Simulation summary

Formula	Space group	System	lab value	Theory	Remark	Result
C8H20AsLiO4	C2/c	at 6 GPa	-	LC-ωPBE	-	largest on-site spin moment 0.767 Bohr magnetons
Cs2FeBrF6	I4/mmm	-2.4% strain applied along the [110] axis	-	HSE12	-	largest on-site spin moment 4.361 Bohr magnetons
AgNiI4	C2	-	-	r²SCAN	-	largest on-site spin moment 1.385 Bohr magnetons
MnS6F2	C2/m	under biaxial strain of -2.4% in the (010) plane	-	rev-vdW-DF2	-	largest on-site spin moment 4.437 Bohr magnetons; total energy per atom referenced to zero strain 6.552 meV atom⁻¹; direction-averaged in-plane stress σip (positive for tension) -2.241 GPa
Ca2VO3	Immm	-	-	PBEsol	-	largest on-site spin moment 2.308 Bohr magnetons
VSnPtS6	P3m1	-	-	rev-vdW-DF2	-	largest on-site spin moment 1.191 Bohr magnetons
NaCoCl3	Cmc21	-	-	HSE06+D3(BJ)	-	largest on-site spin moment 2.653 Bohr magnetons
Ca2MnBr6	R-3	-	-	LDA	-	largest on-site spin moment 4.229 Bohr magnetons
alpha-TiCl3	R-3	at the lattice parameters of VCl3	-	HSE06	-	largest on-site spin moment 0.887 Bohr magnetons
Zn5CuSiO8	Immm	-	-	PBEsol	doubtful: two programs disagree under PBEsol	largest on-site spin moment 0.489 Bohr magnetons
RbCrS2O8	P-3	+3.6% shear deformation between [0001] and [1-100]	-	PBEsol+SOC	-	largest on-site spin moment 2.769 Bohr magnetons; maximum absolute local orbital moment 0.040 Bohr magnetons
Rh2O3(II)-type Fe2O3	-	under uniaxial strain of +1% in the [100] direction, other dimensions fixed	unstrained Fe2O3 (α, corundum, R-3c): ordered moment 5 μB (for Fe, approximate, neutron diffraction)	HSE06	-	largest on-site spin moment 4.258 Bohr magnetons
C4H12Cl2CoN20	P4nc	-	-	vdW-DF	-	largest on-site spin moment 0.901 Bohr magnetons
ZnMnF6	P312	-	-	HSE06	-	largest on-site spin moment 2.887 Bohr magnetons
VSn4S4Se6	P3m1	-	-	HSE06	-	largest on-site spin moment 1.336 Bohr magnetons
Pb2FeTaO6	Pmm2	+2% strain applied along the [001] axis	unstrained Pb2FeTaO6 (alloy, R3m): ordered moment 3.08 μB (for Fe, 10 K, neutron powder diffraction)	HSE12s	not the ground state	largest on-site spin moment 4.316 Bohr magnetons
O'3-NaNiO2	C2/m	under biaxial strain of -0.75% in the (001) plane	unstrained NaNiO2 (monoclinic Jahn-Teller distorted layered structure, C2/m): ordered moment 1 μB (powder, for Ni, neutron diffraction)	r²SCAN	-	largest on-site spin moment 0.841 Bohr magnetons; total energy per atom referenced to zero strain 1.181 meV atom⁻¹; direction-averaged in-plane stress σip (positive for tension) -2.464 GPa
Sr2MnWO6	P21/c	+0.8% biaxial strain in the (100) plane	unstrained Sr2MnWO6 (P21/c): ordered moment 4.54 μB (for Mn, 2.4 K, neutron powder diffraction)	r²SCAN+rVV10	not the ground state	largest on-site spin moment 4.304 Bohr magnetons; total energy per atom referenced to zero strain 1.243 meV atom⁻¹; direction-averaged in-plane stress σip (positive for tension) 1.944 GPa
NiFe3O6	Cmmm	-4.5% strain applied along the [001] axis	-	r²SCAN	-	largest on-site spin moment 3.848 Bohr magnetons; σ (uniaxial, tension positive) -12.62 GPa
Ca2OsBiO6	R-3	under biaxial strain of -2% in the (0001) plane	-	HSE12	-	largest on-site spin moment 2.267 Bohr magnetons
ScFe2CoC	P4/mmm	-	-	rVV10	doubtful: the result may owe much to the strain of another method's geometry	largest on-site spin moment 1.065 Bohr magnetons
WMo2VSe8	P3m1	-	-	vdW-DF2	-	largest on-site spin moment 1.016 Bohr magnetons
MnZrF6	R-3	-	-	PBE0	-	largest on-site spin moment 4.664 Bohr magnetons
VHfTaO6	P42nm	-	-	SCAN+rVV10	-	largest on-site spin moment 1.819 Bohr magnetons
MnPdSeS3	Cm	+0.8% strain applied along the [010] axis	-	r²SCAN+rVV10	-	largest on-site spin moment 3.207 Bohr magnetons; total energy per atom referenced to zero strain 0.396 meV atom⁻¹; σ (uniaxial, tension positive) 0.834 GPa
VRhPd6	P4/mmm	-	-	HSE12	doubtful: the cells may be in different spin or electronic states, so their differences needn't come from the stated change	largest on-site spin moment 1.988 Bohr magnetons
PrSeCl	P4/nmm	-	-	PBEsol+D3(BJ)	-	largest on-site spin moment 2.320 Bohr magnetons
C30H15IN9	P1	under an applied pressure of 2 GPa	-	LDA	-	largest on-site spin moment 0.000 Bohr magnetons
Mg5VO6	C2/m	-	-	MVS	-	largest on-site spin moment 2.515 Bohr magnetons
MnTe2	Cmce	-	MnTe2 (pyrite, Pa-3): ordered moment 5 μB (for Mn)	HSE06	-	largest on-site spin moment 3.863 Bohr magnetons
Fe4Co4PtNi	Amm2	under an applied pressure of 10 GPa	-	PBEsol	-	largest on-site spin moment 2.503 Bohr magnetons
MnBeSe2	I-42d	-	-	r²SCAN	not the ground state	largest on-site spin moment 4.425 Bohr magnetons